Q: What does PET-MAD-S 1.6 (machine-learned potential) give for a v$_{\mathrm{S}}$[0] center (site 4 of 4) in VW$_3$S$_8$ (Pmm2) (24-atom supercell, referenced to the pure elements) (remark: doubtful: it includes the strain energy of another functional's geometry)?
A: The E$_f$ is 3.39 eV.

Task: estimate the DFT-PBEsol result for a neutral Cd vacancy in Li2CdSnGe2 (R3m) (24-atom cell).
Answer: mean outward relaxation of the nearest neighbours around the defect -0.049 Å and largest displacement of a host atom 0.286 Å

Q: What does rVV10+U give for CoZnCa$_2$Si$_4$O$_{12}$ (C2) (remark: doubtful: it includes the strain energy of another functional's geometry)?
A: The mixing energy relative to CaCoSi$_2$O$_6$ and CaZnSi$_2$O$_6$ in the C2/c structure is 2.721 meV/atom.

Task: estimate the DFT-PBE result for the (100) surface plane of ordered W$_{0.5}$Mo$_{0.5}$ (Cmmm) (7.9 Å thick) (remark: doubtful: it includes the strain energy of another functional's geometry).
Answer: E$_{surf}$ 3.72 J/m²

Task: estimate the DFT-r2SCAN result for the (110) surface plane of chalcopyrite magnesium silicon arsenide (I$\bar{4}$2d) (12.6 Å thick).
Answer: E$_{vac}$ − E$_{VBM}$ 5.49 eV

Task: estimate the PBE+D3(BJ) result for ordered Sn$_{0.5}$Ge$_{0.5}$SSe (Pm) (remark: doubtful: the gap is so narrow that the bands may be inverted).
Answer: hole conductivity effective mass (directional harmonic mean) 0.549 m_0

Q: What does rSCAN give for wurtzite gallium(III) phosphide?
A: The calculated smallest valence-to-conduction band gap at the same k-point is 1.724 eV.
Experiment gives GaP (P63mc) a band gap of 2.19 eV (nanostructure, film, 10 K, photoluminescence excitation).

Q: What does DFT-PBEsol give for ordered Hf$_{0.5}$Ti$_{0.5}$O$_2$ (I4$_1$md)?
A: The highest Γ-point phonon frequency of the simulation cell is 805.2 cm^-1 and the mixing energy relative to TiO$_2$ and HfO$_2$ in the P42/mnm structure is 19.09 meV/atom.